According to DFT-PBE, Cd$_3$Mg$_3$S$_4$Se$_2$ in P3m1, #156 has a volume of 25.8 Å³/atom. According to MACE-MPA-0 (machine-learned potential), CaO$_6$PbTi$_2$ in P4/mmm, #123 (at 8 GPa) has a volume of 11.7 Å³/atom. At the DFT (LDA) level, Al2NP in P3m1 (-1% biaxial strain in the (0001) plane) shows a volume of 14.4 Å³/atom. At the PET-MAD-S 1.6 (machine-learned potential) level, CdZn2S3 in P3m1 (+2.4% biaxial strain in the (0001) plane) shows a volume of 22.1 Å³/atom. According to DFT-PBE, Zr3TiO8 in C222 has a volume of 13.9 Å³/atom. According to GFN1-xTB (tight binding), Co$_3$GeNiSi$_3$ in R3, #146 (-1% biaxial strain in the (0001) plane) has a volume of 11.7 Å³/atom. At the DFT (LDA) level, AsSb in Cmc2$_1$, #36 shows a volume of 25.1 Å³/atom. In experiments on AsSb (R-3m), the volume is 25.35 Å³/atom (diffraction). According to DFT-r2SCAN, Au$_4$P$_4$PbSn in Amm2, #38 has a volume of 20.9 Å³/atom. At the MACE-MPA-0+D3(BJ) (machine-learned potential) level, N$_8$Pb$_3$Si$_3$ in Pm, #6 shows a volume of 13.7 Å³/atom. At the SevenNet-l3i5 (machine-learned potential) level, ordered Si$_{0.25}$Ge$_{0.75}$ in P$\bar{4}$m2, #115 (+3.6% biaxial strain in the (001) plane) shows a volume of 23.7 Å³/atom. At the DFT-PBEsol level, Mn3TeO6 in R-3 shows a volume of 12.0 Å³/atom. Experiment gives it a volume of 12.11 Å³/atom (293 K, diffraction). At the DFT-PBEsol level, FeNbO$_6$Sr$_2$ in P4/mmm, #123 (+4.5% biaxial strain in the (110) plane) shows a volume of 13.0 Å³/atom. According to DFT-PBEsol, GeO$_6$Si$_2$ in C2, #5 (+0.8% uniaxial strain along [100]) has a volume of 13.1 Å³/atom. At the PET-OMat-S (machine-learned potential) level, SnSi3O8 in Cmmm (-0.8% uniaxial strain along [001]) shows a volume of 9.1 Å³/atom. At the vdW-DF-cx level, CoCu$_2$ in I4/mmm, #139 (+1% biaxial strain in the (110) plane) shows a volume of 11.2 Å³/atom. According to WC, CaMg$_4$Y in P$\bar{6}$m2, #187 has a volume of 26.2 Å³/atom. According to MACE-MPA-0 (machine-learned potential), MoN$_2$Zr in P$\bar{3}$m1, #164 (-2% uniaxial strain along [1-100]) has a volume of 11.3 Å³/atom. At the DFT (LDA) level, BInPSb in Pmm2, #25 shows a volume of 20.8 Å³/atom. According to DFT-PBE, raspite-type O$_4$PbW (-0.5% uniaxial strain along [100]) has a volume of 15.8 Å³/atom. Experimentally, unstrained O4PbW (P21/c) has a volume of 14.89 Å³/atom (diffraction). At the DFT-PBE level, Cd8S2Se3Te3 in Pm shows a volume of 31.1 Å³/atom. According to rev-vdW-DF2, rhombohedral Br$_3$Cr (-0.5% uniaxial strain along [1-100]) has a volume of 26.2 Å³/atom. Measurements on unstrained Br3Cr (R-3) find a volume of 25.74 Å³/atom (diffraction). According to PET-MAD-S 1.6+D3(BJ) (machine-learned potential), c-Na$_3$PS$_4$ has a volume of 20.4 Å³/atom. Experimentally, Na3PS4 (P-421c) has a volume of 21.44 Å³/atom (300 K, diffraction). At the DFT-r2SCAN level, GaIn$_2$S$_3$ in Immm, #71 (+1.5% biaxial strain in the (001) plane) shows a volume of 21.7 Å³/atom. According to DFT-PBE, N$_2$OTi$_2$ in Cmc2$_1$, #36 has a volume of 16.7 Å³/atom. At the r²SCAN+rVV10 level, rock salt SeSn in Fm$\bar{3}$m, #225 shows a volume of 26.7 Å³/atom. Measurements on it find a volume of 27.27 Å³/atom (diffraction). At the revPBE level, ordered Sn$_{0.125}$Si$_{0.875}$ in P$\bar{4}$3m, #215 shows a volume of 22.5 Å³/atom. According to SevenNet-l3i5 (machine-learned potential), chalcopyrite AgInSe$_2$ in I$\bar{4}$2d, #122 has a volume of 29.0 Å³/atom. Experimentally, it has a volume of 27.00 Å³/atom (diffraction). According to DFT-PBE, α-GeTe in R3m (-2.4% biaxial strain in the (0001) plane) has a volume of 27.2 Å³/atom. In the lab, unstrained GeTe (Fm-3m) shows a volume of 26.81 Å³/atom (diffraction). According to rev-vdW-DF2, ordered MoS$_{0.5}$Se$_{0.5}$Te in P3m1, #156 has a volume of 22.2 Å³/atom. According to DFT-PBE, Al$_7$Pt$_4$Ti$_2$V$_2$ in I4/mmm, #139 has a volume of 16.0 Å³/atom. At the DFT-PBE level, cubic BaTiO3 in Pm-3m shows a volume of 13.2 Å³/atom. When it is measured, the volume is 12.86 Å³/atom (diffraction). At the DFT-PBEsol level, O3-NaCoO2 in R-3m shows a volume of 9.3 Å³/atom.